DFT results

With HSE, we obtain for MgCd5S2Se4 (R3, rhombohedral) a calculated largest spacing between adjacent energy levels near the Fermi level of 2.020 eV and a calculated E_gap (HOMO-LUMO) of 2.020 eV.
With HSE06+SOC, we obtain for a neutral missing Se atom (VSe) (next to 1 Mo and 2 Nb) in a sheet of NbMo2Se6 (27-atom cell) a calculated largest spacing between adjacent energy levels near the Fermi level of 0.699 eV, a cell spin magnetic moment of 0.997 Bohr magnetons, a maximum site-projected spin moment of 0.329 Bohr magnetons and a maximum absolute local orbital moment of 0.093 Bohr magnetons.
With WC, we obtain for ordered Ga0.75Al0.25P0.25As0.75 (Pmm2, orthorhombic) a calculated largest spacing between adjacent energy levels near the Fermi level of 0.984 eV and a calculated E_gap (HOMO-LUMO) of 0.984 eV.
With r²SCAN50, we obtain for an aluminum-on-bismuth substitution in SrBi2O6 (P-31m, #162) (1-in-6 replacement) (remark: doubtful) a calculated largest spacing between adjacent energy levels near the Fermi level of 2.576 eV. Measurements on undoped SrBi2O6 (P-31m) find an optical gap of 1.93 eV (diffuse reflectance).
Calculations on a Ba atom occupying a Ca lattice site (BaCa) in cotunnite-type calcium fluoride (25% Ba) with TASK yield a calculated largest spacing between adjacent energy levels near the Fermi level of 9.483 eV and a calculated E_gap (HOMO-LUMO) of 9.483 eV. In experiments on undoped CaF2 (Fm-3m), the band gap is 12.0 eV (298 K).
With GGA-PBEsol, we obtain for neutral interstitial Ar (Ar(i)) in CsAlC2O6 (R-3, rhombohedral) (40-atom cell) a calculated largest spacing between adjacent energy levels near the Fermi level of 4.491 eV and a calculated E_gap (HOMO-LUMO) of 4.491 eV.
Calculations on a P atom occupying a N lattice site (PN) (site 1 of 2) in BaCuN (P-1, triclinic) (1 in 12) with HSE12+SOC yield a calculated largest spacing between adjacent energy levels near the Fermi level of 1.007 eV and a calculated E_gap (HOMO-LUMO) of 1.007 eV.
With DD-r²SCANH, we obtain for ordered GeS0.5Te0.5 (Pmc21, orthorhombic) a calculated largest spacing between adjacent energy levels near the Fermi level of 1.083 eV and a calculated E_gap (HOMO-LUMO) of 1.083 eV.
Calculations on a Te atom occupying an I lattice site (TeI) in Li3ClI2 (Imm2, orthorhombic) (1 in 10) with GGA-PBEsol yield a calculated largest spacing between adjacent energy levels near the Fermi level of 2.779 eV and a calculated E_gap (HOMO-LUMO) of 0.546 eV.
Calculations on Sn substituting for In in HgIn2PbCl4 (C2/m) (1 in 6) with HSE yield a calculated largest spacing between adjacent energy levels near the Fermi level of 1.260 eV and a calculated E_gap (HOMO-LUMO) of 0.000 eV.
With r²SCAN0, we obtain for a neutral Pt vacancy (next to 6 Se) in Hf2Pt2S3Se5 (P3m1) (48-atom cell) a calculated largest spacing between adjacent energy levels near the Fermi level of 1.372 eV and a calculated E_gap (HOMO-LUMO) of 1.372 eV.
With GGA-PBEsol, we obtain for a S atom occupying an O lattice site (SO) (1-fold site) in Ag3AsO4 (silver arsenate) (R3c, rhombohedral) (1 in 16) a calculated largest spacing between adjacent energy levels near the Fermi level of 0.334 eV and a calculated E_gap (HOMO-LUMO) of 0.334 eV. When undoped Ag3AsO4 (P-43n) is measured, the band gap is 1.55 eV (powder, diffuse reflectance).
With HISS+SOC, we obtain for a neutral Ge vacancy in AgAlGeS4 (I-4) (35-atom cell) a calculated largest spacing between adjacent energy levels near the Fermi level of 3.602 eV and a calculated E_gap (HOMO-LUMO) of 3.602 eV.
Calculations on an As atom occupying a Bi lattice site (AsBi) in La3Cu3Bi4 (I-43d, cubic) (1 in 16) with DD-r²SCANH+SOC yield a calculated largest spacing between adjacent energy levels near the Fermi level of 0.428 eV and a calculated E_gap (HOMO-LUMO) of 0.428 eV.
With HSEsol, we obtain for neutral Ge on the Sn site (GeSn) in ordered Sn0.25Ge0.75Se0.25Te0.75 (Cm, monoclinic) (48-atom cell) a calculated largest spacing between adjacent energy levels near the Fermi level of 0.503 eV and a calculated E_gap (HOMO-LUMO) of 0.503 eV.
With r²SCAN, we obtain for a sheet of InGaSeTe a calculated largest spacing between adjacent energy levels near the Fermi level of 0.832 eV and a calculated E_gap (HOMO-LUMO) of 0.832 eV.
With LDA, we obtain for a neutral missing Al atom (VAl) in In2AlP3 (C2221, orthorhombic) (24-atom cell) a calculated largest spacing between adjacent energy levels near the Fermi level of 0.936 eV and a calculated E_gap (HOMO-LUMO) of 0.000 eV.
With optPBE-vdW, we obtain for hexagonal mercuric oxide a calculated largest spacing between adjacent energy levels near the Fermi level of 1.196 eV and a calculated E_gap (HOMO-LUMO) of 1.196 eV. Measurements on HgO (Pnma) find a band gap of 2.15 eV (300 K).
With HSE06+D3(BJ), we obtain for a neutral missing S atom (VS) (site 2 of 2) in ordered GaTe0.125Se0.625S0.25 (P3m1, trigonal) (48-atom cell) a calculated largest spacing between adjacent energy levels near the Fermi level of 0.619 eV and a calculated E_gap (HOMO-LUMO) of 0.619 eV.
Calculations on a S atom occupying a P lattice site (SP) (site 1 of 2) in SrP (P-62m, hexagonal) (1 in 18) with r²SCAN yield a calculated largest spacing between adjacent energy levels near the Fermi level of 0.585 eV and a calculated E_gap (HOMO-LUMO) of 0.000 eV.
Calculations on neutral Ge on the Ni site (GeNi) in NiIn2GeO6 (R3, rhombohedral) (40-atom cell) with HISS (remark: doubtful) yield a calculated largest spacing between adjacent energy levels near the Fermi level of 2.426 eV.
With r²SCAN+rVV10, we obtain for neutral interstitial O (O(i)) in TlGeVCl6 (P312, trigonal) (27-atom cell) a calculated largest spacing between adjacent energy levels near the Fermi level of 0.862 eV and a calculated E_gap (HOMO-LUMO) of 0.338 eV.
Calculations on a neutral S vacancy (3-fold site) in GaSeS (P1) (36-atom cell) with GGA-PBEsol yield a calculated largest spacing between adjacent energy levels near the Fermi level of 0.891 eV and a calculated E_gap (HOMO-LUMO) of 0.891 eV.
With r²SCAN+rVV10, we obtain for a Cd atom occupying a Mg lattice site (CdMg) in Mg4P6N12S (I-43m, cubic) (1 in 8) a calculated largest spacing between adjacent energy levels near the Fermi level of 4.890 eV and a calculated E_gap (HOMO-LUMO) of 4.890 eV.
Calculations on Ag2SbBS4 (Pmn21, orthorhombic) with LDA yield a calculated largest spacing between adjacent energy levels near the Fermi level of 1.030 eV and a calculated E_gap (HOMO-LUMO) of 1.030 eV.
Calculations on a Zn atom occupying a Ga lattice site (ZnGa) (site 2 of 3) in ordered In0.125Ga0.375Al0.5P (P1, triclinic) (1 in 6) with r²SCAN yield a calculated largest spacing between adjacent energy levels near the Fermi level of 1.735 eV and a calculated E_gap (HOMO-LUMO) of 0.000 eV.
Calculations on a neutral Sb-on-Ga antisite (site 1 of 3) in InGa3Al2Sb6 (C2) (36-atom cell) with mTASK yield a calculated largest spacing between adjacent energy levels near the Fermi level of 0.361 eV and a calculated E_gap (HOMO-LUMO) of 0.184 eV.
With HSE, we obtain for ordered In0.5Ga0.5P0.75As0.25 (R3m, rhombohedral) a calculated largest spacing between adjacent energy levels near the Fermi level of 0.940 eV and a calculated E_gap (HOMO-LUMO) of 0.940 eV.
Calculations on a Zn atom occupying a Cu lattice site (ZnCu) in ordered CuGa0.5Al0.5S2 (I-42m, tetragonal) (25% Zn) with HSE yield a calculated largest spacing between adjacent energy levels near the Fermi level of 1.565 eV and a calculated E_gap (HOMO-LUMO) of 0.000 eV.
Calculations on a Ca atom occupying a Bi lattice site (CaBi) in GeBi2Te4 (R-3m, rhombohedral) (12.5% Ca) with optB86b-vdW yield a calculated largest spacing between adjacent energy levels near the Fermi level of 0.786 eV and a calculated E_gap (HOMO-LUMO) of 0.000 eV. In the lab, undoped GeBi2Te4 (R-3m) shows a band gap of 0.18 eV.
With HSE, we obtain for YTlGeBr6 (P312, trigonal) a calculated largest spacing between adjacent energy levels near the Fermi level of 4.082 eV and a calculated E_gap (HOMO-LUMO) of 4.082 eV.
With HSE, we obtain for Si substituting for Mg in MgMoN2 (P63/mmc) (1 in 8) a calculated largest spacing between adjacent energy levels near the Fermi level of 0.224 eV and a calculated E_gap (HOMO-LUMO) of 0.000 eV.